Simulation summary

1. ZrNb2CN2 (space group P-3m1): PBEsol D(E) averaged from about 0.2 eV below to about 0.2 eV above E$_{F}$ 0.391 states/eV per atom, modulus of rigidity (Hill average) 174.6 GPa, Young's modulus E in the Hill approximation 438.8 GPa, C$_{11}$ 519.0 GPa, C$_{12}$ 158.8 GPa, C$_{13}$ 218.5 GPa
2. orthorhombic Bi1 In1 (010) surface (space group Pmmn, #59), film thickness 8.5 Å: PBEsol D(E) averaged from about 0.2 eV below to about 0.2 eV above E$_{F}$ 0.681 states/eV per atom
3. orthorhombic Co1 Ni2 Rb2 S4 (space group Fmmm, #69), neutral S self-interstitial, 36-atom host supercell: PBEsol D(E) averaged from about 0.4 eV below to about 0.4 eV above E$_{F}$ 0.335 states/eV per atom, spin polarization P close to the Fermi level -62.96 %, M$_{tot}$ per cell 4 μB, maximum local spin moment 0.901 μB
4. alpha-PbO2-type SnO$_{2}$, Cd incorporated on the Sn sublattice, 1 in every 8 substituted: HLE17 calculated maximum gap around the Fermi energy 1.296 eV, calculated HOMO-LUMO gap 0.095 eV; vs observed: SnO2 (Pbcn): band gap = 3.74 eV (film, optical transmission)
5. PrAl2Si2 (space group P-3m1): r2SCAN magnetic moment 0.5 Bohr magnetons per atom
6. rhombohedral Ba1 Cu1 (11-20) surface (space group R-3m, #166), film thickness 4.4 Å: PBEsol D(E) averaged from about 0.2 eV below to about 0.2 eV above E$_{F}$ 0.579 states/eV per atom
7. hexagonal Ta1 Zn3 (0001) surface (space group P6$_{3}$/mmc, #194), film thickness 11.1 Å: r²SCAN+SOC work function 4.3 eV
8. tetragonal Ba1 Ca1 Sb1 (100) surface (space group P4/nmm, #129), film thickness 4.9 Å: PBEsol D(E) averaged from about 0.2 eV below to about 0.2 eV above E$_{F}$ 1.662 states/eV per atom
9. orthorhombic Al2 In2 P1 Sb3 (space group Cmm2, #35): MACE-MPA-0 (machine-learned potential) isotropic aggregate V$_{S}$ 2.207 km/s, θ$_{D}$ from the mean sound velocity 236.2 K
10. SnPtS3Se (space group Cm): r²SCAN-L direction-averaged hole mass m$_{h}$ (harmonic mean) 0.848 m₀
11. 1T-TaS2 (space group P-3m1): optB86b-vdW D(E) averaged from about 0.4 eV below to about 0.4 eV above E$_{F}$ 0.458 states/eV per atom
12. Mn1 Te6 Ti2, neutral Te vacancy defect (next to 1 Mn and 2 Ti) in a sheet, 27-atom cell, chemical potentials of the pure elements: PBEsol formation energy 1.8 eV
13. monoclinic Mo1 Ta1 (100) surface (space group C2/m, #12), film thickness 7.9 Å: MS0 (remark: doubtful: it includes the strain energy of another functional's geometry) surface formation energy 3.1 J m-2
14. MgRhSb (space group F-43m), In substituting for Mg, 1 in 8: AM05 D(E) averaged from about 0.4 eV below to about 0.4 eV above E$_{F}$ 0.581 states/eV per atom
15. tetragonal Rh1 Ru1 Ti1 Zn1 (space group P4mm, #99), neutral Ti-on-Ru antisite, 32-atom host supercell: PBEsol D(E) averaged from about 0.4 eV below to about 0.4 eV above E$_{F}$ 0.470 states/eV per atom
16. monoclinic Ag1 S2 Sb1 (001) surface (space group P2/c, #13), film thickness 10.8 Å: HSE12 ionisation energy 6.1 eV
17. trigonal Be1 Cd1 S1 Se1 (11-20) surface (space group P3m1, #156), film thickness 9.5 Å: HSE06 calculated lowest direct bandgap 2.690 eV
18. monoclinic In1 Nb1 O4 (001) surface (space group C2/m, #12), film thickness 13.3 Å: HISS calculated lowest direct bandgap 5.737 eV
19. orthorhombic Ca1 Ga4 O8 Sr1 (space group Imm2, #44), neutral interstitial F, 28-atom host supercell: PBEsol M$_{tot}$ per cell 1 μB, maximum local spin moment 0.473 μB
20. ilmenite-type CaSnO$_{3}$, Se incorporated on the Sn sublattice, 1 in every 6 substituted: r2SCAN unit-cell edge length a 5.516 Å, c-axis length 15.30 Å, average nearest-neighbor distance at the 6-coordinate dopant site 2.130 Å, change in cell volume per atom 0.593 %
21. monoclinic Ca2 Cu2 Ga1 (010) surface (space group C2/c, #15), film thickness 5.6 Å: HSEsol work function 2.9 eV
22. tetragonal Cu2 Mn1 Pt1 (space group I4/mmm, #139), Ga incorporated on the Cu sublattice, 10% Ga doping: PBEsol D(E) averaged from about 0.4 eV below to about 0.4 eV above E$_{F}$ 0.406 states/eV per atom, spin polarization P close to the Fermi level -16.94 %, M$_{tot}$ per cell 20.12 μB, maximum local spin moment 3.662 μB
23. LuCrO4 (space group I41/amd), neutral Cr vacancy, 36-atom cell, from the pure elements: PBEsol formation energy 9.1 eV
24. Ca2MnI6, Br substituting for I in a sheet, 1 in 24: MACE-MPA-0 (machine-learned potential) substitution energy E$_{sub}$ -0.6 eV
25. orthorhombic Mg2 N4 Si1 Sn1 (space group P222$_{1}$, #17), neutral Sn vacancy defect, 32-atom host supercell: TM M$_{tot}$ per cell 4.001 μB, maximum local spin moment 0.572 μB
26. Mo2 Nb2 Zr1, slab cut parallel to the (001) plane, thickness: approx. 9 Å, indexing: ordered cell, substitution: W for outermost Mo: PBEsol D(E) averaged from about 0.2 eV below to about 0.2 eV above E$_{F}$ 1.141 states/eV per atom
27. CaAg2Ga (space group R-3m), (10-10) surface, 5.2 Å film: r2SCAN surface formation energy 0.7 J m-2
28. hexagonal In7 Sn3 (space group P6$_{3}$mc, #186), Pb incorporated on the In sublattice (6-fold site), 1 in every 28 substituted: HSE06 substitution energy E$_{sub}$ -0.1 eV
29. PtCuAl4 (space group C2/m), neutral Al vacancy (next to 1 Cu and 3 Pt), 36-atom cell, from the pure elements: mBEEF (remark: doubtful: it includes the strain energy of another functional's geometry) formation energy 2.6 eV
30. triclinic Cl2 Li1 (100) surface (space group P-1, #2), film thickness 7.0 Å: HSE06 calculated lowest direct bandgap 4.513 eV
31. fergusonite LaNbO$_{4}$ (space group C2/c, #15), Zn incorporated on the Nb sublattice, 1 in every 4 substituted: r2SCAN unit-cell edge length a 7.935 Å, b-axis lattice constant 11.56 Å, c-axis length 5.580 Å, average nearest-neighbor distance at the 4-coordinate dopant site 1.954 Å, change in cell volume per atom 0.161 %
32. tetragonal Cu2 Hf1 Ti3 (space group P4mm, #99): r2SCAN unit-cell edge length a 3.002 Å, c-axis length 10.67 Å